First-principles data

[r2SCAN+rVV10] AlGa₃La₂Ni₂ (Amm2): calculated E_gap = 0.0 eV
[DFT (r2SCAN)] F₆Rb₂Ti (P3̄m1): calculated E_gap = 5.5 eV
[DFT (PBEsol)] PdSe₂ (Pa3̄), [110] axis strained uniaxially by -1.6%: calculated E_gap = 0.0 eV [observed: unstrained PdSe2 (Pbca): band gap 0.4 eV (thermal gap)]
[GW (G0W0@PBE)] ordered Na₀.₇₅Li₀.₂₅S (P6̄m2), [0001] axis strained uniaxially by -1%: calculated E_gap = 2.8 eV
[GLLB-SC] Hf₃N₈Si₃ (P6̄): calculated E_gap = 4.4 eV
[DFT (LDA)] Nb2MnFe (P4/mmm): calculated E_gap = 0.0 eV
[DFT (r2SCAN)] HfZrNbN3 (P3m1), +4.5% uniaxial strain along [0001], other dimensions held: calculated E_gap = 0.0 eV
[PBE0] CsCuO (Cmcm): calculated E_gap = 3.0 eV
[DFT (PBE)] O₅Ta₂ (P2₁/m), constrained to the V₂O₅ lattice: calculated E_gap = 2.8 eV [observed: O5Ta2 (phase not stated): band gap 4.0 eV (n-type)]
[hybrid DFT (HSE06)] GeS, 2D form, constrained to the GeSe lattice: calculated E_gap = 2.1 eV
[WC] cubic Laves phase Au₂Na, constrained to the Au₂Bi lattice: calculated E_gap = 0.0 eV
[AM05] PbTe₂Zn (P6₃mc), constrained to the CdZnTe₂ lattice: calculated E_gap = 0.4 eV
[DFT (r2SCAN)] Hf₂O₈SnZr (P1), [001] axis strained uniaxially by +0.8%: calculated E_gap = 4.3 eV
[WC] ordered Ta₀.₅Nb₀.₅B (R3̄m), constrained to the TaWB₂ lattice: calculated E_gap = 0.0 eV
[HSEsol] ordered Sn₀.₅Ge₀.₅O₂ (P4̄2₁m): calculated E_gap = 2.7 eV
[DFT (PBE)] GaInNSb (P4/mmm): calculated E_gap = 0.0 eV
[DFT (r2SCAN)] Ge3Si3N8 (Cc), +1.5% biaxial strain in the (001) plane, other dimensions held: calculated E_gap = 3.2 eV
[r2SCAN+D4] In3GaO6 (R32), R32 order with 38% unlike pairs: calculated E_gap = 1.8 eV
[DFT (PBE)] ordered Mg₀.₅Zn₀.₅O (R3̄m), under biaxial strain of +1.6% in the (0001) plane: calculated E_gap = 2.5 eV [observed: Mg0.5Zn0.5O (alloy): band gap 4.5 eV (film, metastable solid solution)]
[HSE06@PBE] SiO2 (P6222), -1.2% biaxial strain in the (10-10) plane: calculated E_gap = 7.6 eV [observed: unstrained SiO2 (phase not stated): band gap 9.0 eV (indirect)]
[DFT (LDA)] ordered In₀.₇₅Ga₀.₂₅As (P4̄3m), constrained to the In₃GaSb₄ lattice: calculated E_gap = 0.0 eV [observed: unstrained In0.75Ga0.25As (alloy, F-43m): band gap 0.57 eV (12 K, band-to-band photoluminescence peak)]
[HSE06@PBE] INaO₄ (I4₁/a), +2.4% strain along the [110] axis, no transverse cell relaxation: calculated E_gap = 4.0 eV
[mBJ] P₄Si₃ (P6₃/m), at a pressure of 3 GPa: calculated E_gap = 0.4 eV
[DFT (PBEsol)] ordered Si₀.₅Ge₀.₂₅Sn₀.₂₅ (P4̄m2) (remark: doubtful: the gap is so narrow that the bands may be crossed or inverted): calculated E_gap = 0.1 eV
[HSE06@PBE] I₂KLiO₈ (R3̄m), at a pressure of 7.5 GPa: calculated E_gap = 3.8 eV
[DFT (PBEsol)] Ga₄InP₄Sb (R3m), [0001] axis strained uniaxially by -1%: calculated E_gap = 0.0 eV
[revPBE+SOC] dhcp Pd (P6₃/mmc): calculated E_gap = 0.0 eV [observed: Pd (Fm-3m): band gap 0 eV (a metal, no gap)]
[TPSS] 4H-SZn, +3% biaxial strain parallel to (0001), zero out-of-plane strain: calculated E_gap = 2.1 eV [observed: unstrained SZn (4H, P63mc): band gap 3.85 eV]
[DFT (LDA)] VSnPtSe6 (P3m1), +1% uniaxial strain along [11-20]: calculated E_gap = 0.0 eV
[DFT (LDA)] ordered Ta₀.₅Nb₀.₅N (P321): calculated E_gap = 0.0 eV
[DFT (r2SCAN)] Ca6SnGeO2 (I4/mmm) (remark: doubtful: the gap is so narrow that the bands may be crossed or inverted): calculated E_gap = 0.1 eV
[GW (G0W0@PBE)] wurtzite BeTe (P63mc): calculated E_gap = 3.1 eV [observed: BeTe (zinc blende, F-43m): band gap 2.8 eV (300 K, indirect, optical reflection)]